DFT results

Rb$_{3}$S$_{4}$W (I$\bar{4}$3m)
functional: PET-MAD-S 1.6 (machine-learned potential)
average volume per atom: 32.9 Å³/atom

AlB$_{2}$Mn$_{2}$ MAB phase, -2% strain applied along the [100] axis
functional: PBEsol
average volume per atom: 8.8 Å³/atom
expt.: unstrained AlB2Mn2 (Cmmm): volume = 9.35 Å³/atom (diffraction)

Be2Hg5Te7 (R3m)
functional: HSE06
calculated electronic band gap: 0.37 eV

LaSiAl3 (I4mm)
functional: PBEsol
average volume per atom: 19.8 Å³/atom

ClF$_{3}$Pt$_{2}$Se$_{2}$ (P1)
functional: vdW-DF3-opt1
remark: doubtful
m$_{h}$* (harmonic average over directions): 1.951 m0

BiK$_{2}$S$_{4}$Y (P2/m), +0.75% strain applied along the [100] axis
functional: r2SCAN
calculated min. direct gap: 2.636 eV

Al$_{4}$Fe$_{4}$Ga$_{3}$Zn (Imm2)
functional: PBEsol
remark: doubtful: the average over energy may be far from the value at the Fermi level itself, and can even change the other way
near-Fermi-level density of states (DOS, window half-width ≈ 0.4 eV): 0.672 states/eV per atom

AuGaS$_{2}$ (R$\bar{3}$m)
functional: r2SCAN
density ρ: 6.820 g/cc
mean nearest-neighbor separation: 2.329 angstrom
cell length a: 3.603 angstrom
average distance from the Ga site to its 6 nearest neighbors: 2.449 angstrom

AlBaCu$_{2}$ (R$\bar{3}$m), +2.25% strain applied along the [0001] axis
functional: HSEsol
near-Fermi-level density of states (DOS, window half-width ≈ 0.2 eV): 0.431 states/eV per atom
mean Fermi speed: 6.782 10⁵ m/s
strain-induced change in total energy: 3.047 meV atom⁻¹
σ$_{uniaxial}$ (tensile > 0): 1.965 GPa

MgPdPt$_{4}$Sb (P4/mmm)
functional: HSE06
C$_{33}$: 244.8 GPa
C$_{44}$: 86.08 GPa
Hill-averaged Poisson ratio: 0.321
longitudinal sound speed in the polycrystalline material: 4.373 km/s
shear sound speed (polycrystalline): 2.246 km/s
θ$_{D}$^el: 292.5 K

RuNi2Al3 (P4/mmm)
functional: LDA
remark: doubtful: it includes the strain energy of another functional's geometry
formation energy: -0.70 eV/atom

CdInLaSr (F$\bar{4}$3m)
functional: r2SCAN
near-Fermi-level density of states (DOS, window half-width ≈ 0.2 eV): 0.577 states/eV per atom
mean Fermi speed: 4.044 10⁵ m/s
direction-averaged Drude plasma frequency: 3.149 eV
directionally averaged resistivity–mean free path product: 26.98 10⁻¹⁶ Ω m²

Mo2CoB2 (Immm), +0.5% biaxial strain in the (001) plane
functional: HISS
near-Fermi-level density of states (DOS, window half-width ≈ 0.2 eV): 0.381 states/eV per atom
strain-induced change in total energy: 1.093 meV atom⁻¹
mean biaxial stress (tension positive): 3.598 GPa

Se$_{3}$Ta$_{2}$ (P2$_{1}$/m), (010) biaxial strain, ε = -1%
functional: r2SCAN
average volume per atom: 20.1 Å³/atom

AlHfMgN$_{4}$Sc (P2/m)
functional: r2SCAN
average volume per atom: 10.4 Å³/atom

BCK (P6$_{3}$/mmc)
functional: HSE06
formation energy: 0.24 eV/atom

HfPt$_{2}$S$_{10}$Ta$_{2}$ (C2/m)
functional: HSE06+D3(BJ)
average volume per atom: 18.8 Å³/atom

CGaTa$_{2}$ MAX phase (P6$_{3}$/mmc)
functional: HSE06
average volume per atom: 14.2 Å³/atom

Hg2SeTe (I-42d)
functional: PET-OMAD-S (machine-learned potential)
average volume per atom: 31.6 Å³/atom

In$_{2}$O$_{2}$Sr$_{2}$Te$_{3}$ (C2/m), in the Sr$_{2}$Bi$_{2}$O$_{2}$Te$_{3}$ lattice
functional: HISS
calculated min. direct gap: 1.490 eV

InLa$_{2}$Sn (P4/mmm)
functional: SCAN+rVV10
formation energy: -0.78 eV/atom

Fr2CuAgTiS4 (C222), -1% uniaxial strain along [010]
functional: SCAN+rVV10
strain-induced change in total energy: 0.357 meV atom⁻¹
σ$_{uniaxial}$ (tensile > 0): -0.398 GPa

Al$_{7}$As$_{6}$N (R3)
functional: PET-OMat-S (machine-learned potential)
formation energy: -0.53 eV/atom

AlInPSb (R3m), +1.2% strain applied along the [1$\bar{1}$00] axis
functional: MACE-MPA-0 (machine-learned potential)
strain-induced change in total energy: 0.735 meV atom⁻¹
σ$_{uniaxial}$ (tensile > 0): 0.714 GPa